Formula & Space group & Case & Theory & Remark & Result & expt. \\
\hline
rhombohedral ordered InP₀.₂Sb₀.₈ & No. 160 & - & PET-OMat-S (machine-learned potential) & - & enthalpy of formation -0.10 eV atom⁻¹ & - \\
Ni3Sb & P63/mmc & at 5 GPa & HSE06 & - & density of electronic states g(E) within roughly 0.2 eV on either side of the Fermi level 0.491 states/eV per atom & - \\
orthorhombic Fe₃Cu & No. 25 & - & PBEsol & - & density of electronic states g(E) within roughly 0.4 eV on either side of the Fermi level 1.152 states/eV per atom; spin polarization P close to the Fermi level -13.60 %; maximum site-projected spin moment 2.236 μB; E_MAE (easy axis > 0) 0.156 meV/atom; magnetocrystalline anisotropy energy per unit volume (positive values favor an easy axis) 2.244 MJ/m³; element-resolved orbital moment for the most magnetic element 0.056 μB & - \\
orthorhombic Ge₃O₄ & No. 55 & - & PBEsol & - & volume per atom 12.9 Å3/atom & - \\
triclinic LiSnCl₃ & No. 1 & - & evGW0@r2SCAN & - & calculated band-gap energy 5.28 eV & - \\
rhombohedral V₃PO₇ & No. 160 & 120-degree spin ordering & PBEsol & - & maximum site-projected spin moment 1.639 μB; energy with respect to the calculation started from parallel spins 62.11 meV per V atom & - \\
tetragonal Co₂Ni₉As & No. 123 & (001) biaxial strain, ε = -2.4% & CHGNet 0.3.0 (machine-learned potential) & - & volume per atom 10.9 Å3/atom & - \\
tetragonal Mn₅Mo₂ & No. 139 & - & r2SCAN+rVV10 & doubtful & density of electronic states g(E) within roughly 0.2 eV on either side of the Fermi level 0.913 states/eV per atom; spin polarization P close to the Fermi level -26.79 %; maximum site-projected spin moment 3.802 μB & - \\
tetragonal IrRh₄ & No. 87 & - & r2SCAN & - & K0 302 GPa & - \\
monoclinic Ca₂W₂N₅ & No. 12 & - & PET-OMAD-S (machine-learned potential) & without LO-TO splitting & maximum zone-center phonon frequency (no LO-TO splitting) 942 cm-1 & - \\
In5Au2SnSb & Imm2 & - & PET-OMat-S (machine-learned potential) & doubtful: it relaxed to a cell whose proportions differ from the given one's by over 8% & enthalpy of formation -0.12 eV atom⁻¹ & - \\
chalcopyrite MgSiP₂ & - & -4.5% axial strain in the [110] direction & QSGW & - & calculated band-gap energy 2.35 eV & unstrained MgSiP2 (chalcopyrite, I-42d): band gap 2.34 eV (UV-vis-NIR transmittance) \\
monoclinic C₆H₁₄Se₅ & No. 5 & P = 3 GPa & HSE06+D3 & doubtful & harmonic mean of the directional hole effective masses 1.306 m_e & - \\
orthorhombic ordered W₀.₅Mo₀.₅IrCo₂ & No. 38 & - & SevenNet-0 (machine-learned potential) & without LO-TO splitting & maximum zone-center phonon frequency (no LO-TO splitting) 239 cm-1 & - \\
tetragonal CaZrN₂ & No. 141 & - & r2SCAN & - & enthalpy of formation -1.68 eV atom⁻¹ & - \\
tetragonal MnAgIn₂Te₄ & No. 121 & - & PBEsol & - & magnetic moment per atom 0.52 Bohr magnetons per atom & - \\